Computed values

formula & space group & system & method & cell volume per atom [Å3/atom] & experiment \\
\hline
Mn3Co & Cmcm & - & r2SCAN & 12.9 & - \\
FrCuTe3Se & P212121 & - & r2SCAN+rVV10 & 34.4 & - \\
Co9Ta2Y & R-3m, no. 166 & spin polarization neglected & r2SCAN & 12.4 & - \\
CrVF7 & P21/c & - & r2SCAN+U+rVV10 & 11.7 & - \\
MgBe10C4N2 & R-3m & - & r2SCAN & 7.0 & - \\
BeMnAl2O6 & I41/amd & - & HSE06 & 8.9 & - \\
MnCoGa8 & Pm-3m & - & r2SCAN & 17.0 & - \\
Y2Ge & Pnma, no. 62 & - & r2SCAN & 26.0 & - \\
CoFeB & P4/mbm, no. 127 & - & r2SCAN & 8.9 & - \\
HgI2 & P-3m1, no. 164 & - & r2SCAN+rVV10 & 36.2 & HgI2 (P42/nmc): volume = 39.67 Å³/atom (200 K, diffraction) \\
PtCa2GeP4 & P1, no. 1 & - & r2SCAN & 21.1 & - \\
NbGa2O5 & P-1, no. 2 & - & r2SCAN & 11.4 & - \\
NiCl2 & Pbcn, no. 60 & - & r2SCAN+U & 19.1 & NiCl2 (R-3m): volume = 20.31 Å³/atom (diffraction) \\
GaCo4Mn2 & Immm, no. 71 & - & r2SCAN & 11.5 & - \\
In6Nb3Si & C2/m, no. 12 & - & r2SCAN & 22.0 & - \\
Mo2S5 & P1, no. 1 & - & r2SCAN+rVV10 & 19.3 & - \\